At the r²SCAN+rVV10 level, Fe substituting for Ge in α-GeTe (space group R3m) (6.25% Fe) shows a total spin magnetic moment of the cell of 4 Bohr magnetons and a maximum site-projected spin moment of 3.414 Bohr magnetons.
At the r2SCAN meta-GGA level, TiAgZnIn (space group P4mm, no. 99) shows a calculated Eg of 0.0 eV.
According to r2SCAN meta-GGA, the (001) face of Cs2MnSnTe4 (space group Fddd, no. 70) (19.0 Å film) has a magnetic moment of 0.6 μB/atom.
According to HSE06 hybrid DFT, Cd8SeTe7 (space group Pmm2) has a calculated Eg of 1.4 eV.
According to PBEsol+DMFT, Rh2NiGe (space group Fm-3m, no. 225) has a largest persistent d-electron local moment in the paramagnet of 0.611 Bohr magnetons, a max. instantaneous d moment of 1.188 Bohr magnetons and a quasiparticle mass renormalization of 2.156.
According to TPSS, Ge4SiC (space group I-4m2) has an electronic DOS in a window of about ±0.4 eV centered on the Fermi energy of 0.101 states/eV per atom.
At the r2SCAN meta-GGA level, gamma-ZrH shows an electronic DOS in a window of about ±0.4 eV centered on the Fermi energy of 0.495 states/eV per atom.
At the GGA-PBEsol level, a Fe_Ni center (site 2 of 2) in RhNi4Cu15 (space group P4/mmm, no. 123) (12.5% Fe) shows an electronic DOS in a window of about ±0.4 eV centered on the Fermi energy of 0.763 states/eV per atom, a spin polarization ratio near the Fermi energy of -13.40 %, a total spin magnetic moment of the cell of 3.142 Bohr magnetons and a maximum site-projected spin moment of 2.757 Bohr magnetons.
According to rev-vdW-DF2, a two-dimensional (2D) nanosheet of SnPS3 (space group R-3, no. 148) (3 layers) has an E_vac − E_CBM of 4.3 eV.
Experiment gives GdPdTl (P-62m) a volume of 22.09 Å³/atom (diffraction). According to CHGNet 0.3.0 (machine-learned potential), GdPdTl (space group P-62m, no. 189) has a V/N of 23 Å^3/atom.
At the GGA-PBEsol level, TiV4Pt5 (space group P4/mmm, no. 123) shows a single-crystal elastic constant C33 of 451.3 GPa, a single-crystal elastic constant C44 of 164.1 GPa, a Hill-averaged Poisson ratio of 0.264, a longitudinal sound velocity vl (polycrystalline) of 5.585 km s⁻¹, a polycrystalline shear wave velocity of 3.161 km s⁻¹ and a θD from the mean sound velocity of 434.3 K.
At the HSE06 hybrid DFT level, Au5BiS4 (space group P-1, no. 2) shows a calculated Eg of 0.6 eV.
At the HSE06 hybrid DFT level, the (11-20) face of NaF3 (space group R-3m, no. 166) (5.6 Å film) shows an average nearest-neighbour interatomic distance of 1.821 Å, a slab thickness between the outermost nuclei of 3.615 Å and a shortest interatomic distance of 1.667 Å.
At the r2SCAN meta-GGA level, Ba2Sc2Sb2P (space group I4/mmm, no. 139) shows an a of 4.981 Å and a lattice constant c of 17.73 Å.
At the GGA-PBEsol level, RbScTe2 (space group R3m, no. 160) shows a calculated largest gap near EF of 0.771 eV and a calculated HOMO-LUMO gap of 0.771 eV.
At the DFT-LDA level, Ag6Al (space group R-3, no. 148) shows an electronic DOS in a window of about ±0.2 eV centered on the Fermi energy of 0.304 states/eV per atom.